Calculated properties

CsBrF6 in R-3m, rhombohedral, +3% uniaxial strain parallel to [0001] by PET-MAD-S 1.6+D3(BJ) (machine-learned potential) => volume 18.2 Å³/atom; vs experiment: unstrained CsBrF6 (R-3): volume 17.48 Å³/atom (diffraction)
Sn2Ge13Si in P3m1, trigonal by GFN1-xTB (tight binding) => volume 25.1 Å³/atom
Ge4SiC in P3m1, -3% biaxial strain in the (0001) plane by r2SCAN => volume 17.6 Å³/atom
PuRb2O2Cl4 in C2/m, monoclinic, (001) in-plane biaxial strain of +1.6% by CHGNet 0.3.0 (machine-learned potential) => volume 29.8 Å³/atom; vs experiment: unstrained PuRb2O2Cl4 (C2/m): volume 26.12 Å³/atom (100 K, diffraction)
TaMn2Ga in P4/mmm, +3.6% biaxial strain in the (001) plane by rMS-RPBEl => volume 13.6 Å³/atom
Al3GaSbAs3 in P3m1, trigonal, (0001) in-plane biaxial strain of -1.2% by HSE06 => volume 23.9 Å³/atom
GaNb in Pnma, orthorhombic by HSE06 => volume 16.5 Å³/atom
Ag4Au4Ge in I4/mmm, tetragonal by r2SCAN => volume 17.4 Å³/atom